Task: estimate the HSE06@PBE result for beta-stannous selenide (Cmcm, orthorhombic).
Answer: theoretical electronic band gap 0.54 eV
Experimentally, SnSe (orthorhombic layered (GeS type), Pnma) has a band gap of 0.8 eV (single crystal, 300 K, optical reflectance).

Q: What does r²SCAN give for HfZrGe2O8 (I-4m2)?
A: The theoretical electronic band gap is 4.78 eV.

Q: What does HSE give for pyrite-type palladium diselenide?
A: The theoretical electronic band gap is 0.00 eV.
Experimentally, PdSe2 (distorted pyrite-type orthorhombic, Pbca) has a band gap of 0.4 eV.

Task: estimate the HSE result for WZrS4 (tungsten zirconium sulfide) (P-3m1, trigonal).
Answer: theoretical electronic band gap 0.00 eV

Q: What does HSE06@PBE give for inverse spinel magnesium gallium oxide (Imma, orthorhombic) (uniaxial strain ∥ [010]: -0.8%)?
A: The theoretical electronic band gap is 4.50 eV.

Q: What does GGA-PBE give for Ta4MnS8 (tantalum manganese sulfide) (P6_3/mmc, hexagonal)?
A: The theoretical electronic band gap is 0.00 eV.
In experiments on it, the band gap is 0 eV (metallic, no gap).

Q: What does GGA-PBEsol give for CaFe2PAs (I4mm, tetragonal)?
A: The theoretical electronic band gap is 0.00 eV.

Q: What does PBEsol0 give for zinc-blende ZnSe ((001) in-plane biaxial strain of +1%)?
A: The theoretical electronic band gap is 2.43 eV.
Measurements on unstrained ZnSe (F-43m) find a band gap of 2.6 eV (300 K).